DFT results

r²SCAN predicts that an In dopant on a Ca site in monoclinic CrCaF$_5$ (space group C2/c) (sublattice concentration 1/4) has a net spin magnetisation per cell of 13 μ_B and a maximum local spin moment of 2.771 μ_B.
r2SCAN+D3(BJ) gives a Rh dopant on a Hf site in 1T-HfTe$_2$ (space group P-3m1) (sublattice concentration 1/9) an energy of substitution of 2.3 eV.
r²SCAN predicts that tetragonal Ga$_4$CoSc$_5$ (space group P4/mmm) has a formation energy from the elements of -0.6 eV atom⁻¹.
PET-MAD-S 1.6+D3(BJ) (machine-learned potential) gives orthorhombic GaLiSeS (space group I2$_1$2$_1$2$_1$) a transverse elastic wave velocity in the polycrystal of 2.445 km/s and a Debye temperature Θ$_D$ from the average sound velocity of 293.5 K.
r2SCAN+D3(BJ)-ATM gives orthorhombic Ga$_2$CuAu$_4$ (space group Pbam) a density of states N(E) averaged over approximately E$_F$ ± 0.4 eV of 0.281 states/eV per atom.
BLYP predicts that the tetragonal CoRb$_2$F$_4$(0 0 1) surface (space group I4/mmm) (6.8-Å-thick slab) has a computed E$_{gap}$ of 0.0 eV.
PBEsol+DMFT gives the tetragonal FeRu$_3$Sc$_4$(1 0 0) surface (space group I4/mmm) (6.7-Å-thick slab) a computed E$_{gap}$ of 0.0 eV.
r²SCAN predicts that Ge substituting for Si (site 1 of 3) in Co2MoSi3 (space group R3m) (1 in 12) has an a-axis lattice constant of 3.818 Å, a unit-cell edge length c of 19.06 Å, an average nearest-neighbor distance at the 10-coordinate dopant site of 2.594 Å and a change in average atomic volume of 0.710 %.
r²SCAN predicts that a neutral Mg-on-Cd antisite in MgCdZn2O4 (space group Cmmm) (32-atom cell) has a computed largest eigenvalue gap in the neighborhood of the Fermi level of 1.608 eV and a computed ε(lowest unoccupied) − ε(highest occupied) of 1.608 eV.
Experimentally, bulk In3PAs2 (alloy, F-43m) has a band gap of 0.7 eV (0 K, transmission edge and photoluminescence). HSE predicts that the orthorhombic In$_3$PAs$_2$(1 0 0) surface (space group Imm2) (8.5-Å-thick slab) has a computed E$_{gap}$ of 1.7 eV.
TASK gives the orthorhombic Si$_2$CGe(1 1 0) surface (space group Fmm2) (9.7-Å-thick slab) a computed E$_{gap}$ of 0.6 eV.
HSE gives AgCuGa2Se2Te2 (space group C2) a computed largest eigenvalue gap in the neighborhood of the Fermi level of 1.221 eV and a computed ε(lowest unoccupied) − ε(highest occupied) of 1.221 eV.
SOGGA gives a neutral vacancy on the P sublattice (site 3 of 7) in monoclinic Al$_3$GaIn$_3$P$_7$ (space group Cm) (relative to the pure elements, supercell of 42 atoms) (remark: doubtful: it includes the strain energy of another functional's geometry) a formation energy of 3.7 eV.
HISS predicts that the trigonal Al$_2$InPSb$_2$(11-20) surface (space group P3m1) (8.5-Å-thick slab) has a computed E$_{gap}$ of 1.6 eV.
HSE gives a (001)-oriented film of Ag$_4$Au (approximately 10 Å thick, {100} in cubic notation) a density of states N(E) averaged over approximately E$_F$ ± 0.2 eV of 0.225 states/eV per atom.
r2SCAN+D3(BJ) gives a S dopant on a Se site in monoclinic HfSeTe (space group C2/m) (sublattice concentration 1/12) (remark: doubtful: the average over energy may be far from the value at the Fermi level itself, and can even change the other way) a density of states N(E) averaged over approximately E$_F$ ± 0.4 eV of 0.103 states/eV per atom.
BEEF-vdW gives tetragonal In$_5$Pt (space group I4/mcm) a density of states N(E) averaged over approximately E$_F$ ± 0.4 eV of 0.295 states/eV per atom.
r²SCAN predicts that rhombohedral AlCo$_3$Sc$_2$ (space group R-3m) has a density of states N(E) averaged over approximately E$_F$ ± 0.4 eV of 1.169 states/eV per atom.
GGA-PBEsol predicts that a neutral Si vacancy (next to 6 Ni and 3 Pt) in Pt3Ni5GeSi3 (space group Pm) (24-atom cell, from the pure elements) has a formation energy of 2.4 eV.
DFT-LDA predicts that a P dopant on a N site in trigonal MoHfN (space group P3m1) (sublattice concentration 1/9) (remark: doubtful: it includes the strain energy of another functional's geometry) has an energy of substitution of 2.0 eV.
N12 gives the orthorhombic WRuO$_5$(1 1 0) surface (space group Pmma) (4.0-Å-thick slab) a density of states N(E) averaged over approximately E$_F$ ± 0.2 eV of 0.405 states/eV per atom.
PET-OMAD-S (machine-learned potential) predicts that a K dopant on a Ba site in orthorhombic La$_2$MgBaO$_5$ (space group Immm) (sublattice concentration 1/5) has an energy of substitution of 2.5 eV.
DFT-LDA gives orthorhombic Zn$_2$Ca$_5$Sb (space group Fmmm) a density of states N(E) averaged over approximately E$_F$ ± 0.4 eV of 0.872 states/eV per atom.
GGA-PBEsol gives tetragonal SnRu$_5$Ti$_4$ (space group P4/mmm) a second-order elastic constant C$_{33}$ of 424.0 GPa, a second-order elastic constant C$_{44}$ of 95.47 GPa, a ν$_{VRH}$ of 0.288, an isotropic aggregate V$_P$ of 6.394 km/s, a transverse elastic wave velocity in the polycrystal of 3.490 km/s and a Debye temperature Θ$_D$ from the average sound velocity of 474.9 K.